First-principles data

With DFT-r2SCAN, we obtain for NiPtZn2 (Pmmn) a volume per atom of 13.0 Å³/atom.

Calculations on orthorhombic Sr5YZn6 (Cmmm) with DFT-r2SCAN yield a volume per atom of 27.9 Å³/atom.

Calculations on cubic MoO2 (Fm-3m) with r2SCAN+U yield a volume per atom of 10.0 Å³/atom. Experimentally, MoO2 (P21/c) has a volume of 10.96 Å³/atom (diffraction).

Calculations on trigonal NaAgHfF6 (P-31c) with DFT-r2SCAN yield a volume per atom of 15.4 Å³/atom.

Calculations on orthorhombic Sr3GeSe4 (Pmn2_1) with r2SCAN+rVV10 yield a volume per atom of 29.4 Å³/atom.

With r2SCAN+rVV10, we obtain for monoclinic Pt2GeO6 (C2/m) a volume per atom of 11.4 Å³/atom.

Calculations on Ta2NbW (Fm-3m) with DFT-r2SCAN yield a volume per atom of 17.4 Å³/atom.

Calculations on tetragonal Pd12CuBi3 (P4/mmm) with DFT-r2SCAN yield a volume per atom of 16.5 Å³/atom.

Calculations on triclinic C12H20Ca2CuN6O22 (P-1) with r2SCAN+U+rVV10 yield a volume per atom of 9.3 Å³/atom.

Calculations on monoclinic CdSbSe2Cl (C2/m) with r2SCAN+rVV10 yield a volume per atom of 26.2 Å³/atom.

With r2SCAN+U+rVV10, we obtain for Cu3BrCl3 (P63/m) a volume per atom of 24.3 Å³/atom.

Calculations on tetragonal HgO with DFT-r2SCAN yield a volume per atom of 14.3 Å³/atom. Experimentally, HgO (Imm2) has a volume of 16.13 Å³/atom (diffraction).

Calculations on KTl2OsCl8 (P2/m) with r2SCAN+rVV10 yield a volume per atom of 28.8 Å³/atom.

Calculations on orthorhombic Zn3Fe2O7 (Cmc2_1) with r2SCAN+U yield a volume per atom of 9.9 Å³/atom.

With DFT-r2SCAN, we obtain for tetragonal CmFePO (P4/nmm) a volume per atom of 15.8 Å³/atom.

With DFT-r2SCAN, we obtain for hexagonal Hf2Fe3Ge (P6_3/mmc) a volume per atom of 14.6 Å³/atom.